compound, symmetry, case, method, remark, highest-frequency Γ mode without LO–TO splitting [cm^-1], experiment
Cr6O, No. 162, -, GAM, without LO-TO splitting, 548, -
Rb3Cl2Br, P-3m1, -, SevenNet-0+D3(BJ) (machine-learned potential), without LO-TO splitting, 145, -
SrCuGe, No. 194, "(11-20) plane strained biaxially by +1.6%, remaining dimensions unchanged", hybrid DFT (HSE06), without LO-TO splitting, 204, -
Ni4AuAl3, No. 123, -, PET-OMat-S (machine-learned potential), without LO-TO splitting, 348, -
InGaO3, No. 54, lattice parameters set to BiGaO3 values, r2SCAN+D3(BJ)-ATM, without LO-TO splitting, 669, -
LiBiH6, P312, -, HISS+SOC, without LO-TO splitting, 1712, -
Sr2PI, No. 164, -, DFT (r2SCAN), without LO-TO splitting, 243, -
ordered W0.75Mo0.25S2, No. 187, -, GFN1-xTB (tight binding), doubtful: it relaxed to a cell whose proportions differ from the given one's by over 8%; without LO-TO splitting, 450, -
Ir4P4Te3S, No. 146, -3% biaxial strain parallel to (0001), HISS, without LO-TO splitting, 457, -
CO2, No. 136, external pressure of 6 GPa, PBEsol+D3(BJ), without LO-TO splitting, 2352, "CO2 (alpha-CO2 (cubic), Pa-3): highest zone-centre phonon = 2344 cm⁻¹ (film, 65 K, infrared transmission spectroscopy)"
Pb3SnSe3Te, No. 160, -, DFT (r2SCAN), without LO-TO splitting, 151, -
ScRhCu2, No. 123, -, DFT-PBEsol, without LO-TO splitting, 262, -
dehydroxylated pyrophyllite (Al2Si4O11), No. 2, -, SevenNet-l3i5+D3(BJ) (machine-learned potential), without LO-TO splitting, 1104, -
Ba2CuSe3, Immm, -, hybrid DFT (HSE06), without LO-TO splitting, 227, -
ordered Zr0.5Ti0.5Te2, No. 12, external pressure of 2 GPa, rVV10, without LO-TO splitting, 241, -
Rb2NbSeCl5, No. 107, external pressure of 4 GPa, DFT (r2SCAN), without LO-TO splitting, 361, -
D019 MoIr3, -, -, hybrid DFT (HSE06), without LO-TO splitting, 216, -
AuPbAs, P3m1, on the lattice of AuSbAs, hybrid DFT (HSE06), without LO-TO splitting, 173, -
ZnZrRuRh, No. 216, -, HSEsol, without LO-TO splitting, 202, -
Sc2In3YN6, C2/m, -, DFT-PBEsol, without LO-TO splitting, 591, -
YPd2Al3, No. 191, +3% biaxial strain parallel to (10-10), DFT-PBEsol, without LO-TO splitting, 450, -
NbPtZn, No. 187, -, DFT (r2SCAN), without LO-TO splitting, 238, -
ScZnNiIn, No. 216, -, DFT (LDA), without LO-TO splitting, 247, -
SrMo2Si2C, No. 123, strained +2.4% in shear between [100] and [001], hybrid DFT (HSE06), without LO-TO splitting, 547, -